Mn4H17P9O23 (P1, triclinic) / r²SCAN+U+rVV10 / formation energy -1.56 eV atom⁻¹
BaSr2La2ThTe6 (P-4m2, tetragonal) / r²SCAN+rVV10 / density 6.24 g cm⁻³ / E_compound − E_competing phases 98 meV per atom / cohesive energy E_c 4.76 eV atom⁻¹ / electronic density of states at the Fermi level N(E_F) 0.50 per eV per atom
ZnIn10Al8SiP20 (P1) / r²SCAN+rVV10 / density 3.82 g cm⁻³ / E_compound − E_competing phases 10 meV per atom / cohesive energy E_c 3.85 eV atom⁻¹
La2EuO2 (I4/mmm, tetragonal) / r²SCAN / largest local moment 7.45 Bohr magnetons / energy of the lowest non-ferromagnetic order relative to the ferromagnetic state -8 meV per magnetic atom
SrRh (Pm-3m, cubic), (221) face / r²SCAN / work function 2.42 eV
Na2Mo4O13 (P-1, triclinic) / r²SCAN / formation energy -2.14 eV atom⁻¹
β-strontium cyanamide / HSEsol / computed band gap E_g 4.31 eV
zinc blende aluminum arsenide / r²SCAN / cell volume per atom 22.9 A^3/atom; vs lab value: volume 22.67 Å³/atom (diffraction)
CuGaAlO3(OH) (Pmn21, orthorhombic) / r²SCAN+D4 / cell volume per atom 9.2 A^3/atom
Sc5Rh2 (C2/c, monoclinic) / r²SCAN / G 22 GPa / modulus of elasticity in tension 60 GPa
Rb2Ba22Si8O39 (P2/m, monoclinic) / r²SCAN / cell volume per atom 16.9 A^3/atom
ZnBeSiO4 (R3, rhombohedral), start: r²SCAN / G0W0@r²SCAN / G0W0-corrected r2SCAN minimum direct band gap 7.47 eV / energy difference between the lowest direct and fundamental quasiparticle gaps (G₀W₀, r²SCAN starting point) 0.03 eV
Mg6Rh5Au (Cmmm, orthorhombic) / r²SCAN / G 61 GPa / modulus of elasticity in tension 157 GPa
HfCo2Si2 (Pbcm, orthorhombic) / r²SCAN / degree of current spin polarization (negative when minority-spin dominated) 53 % / lowest intraband plasma frequency over all polarization directions 2.47 eV / intraband plasma frequency maximised over crystal directions 3.24 eV / product of bulk resistivity and electron mean free path 19.5 10⁻¹⁶ Ω m² / best-axis ρλ product 14.5 10⁻¹⁶ Ω m² / resistivity–mean free path product along the least favorable axis 27.0 10⁻¹⁶ Ω m²
Ca2YTh3Sb6 (C2/m, monoclinic) / r²SCAN / cell volume per atom 32.2 A^3/atom
Cs16W7O29 (P1) / r²SCAN / cell volume per atom 25.2 A^3/atom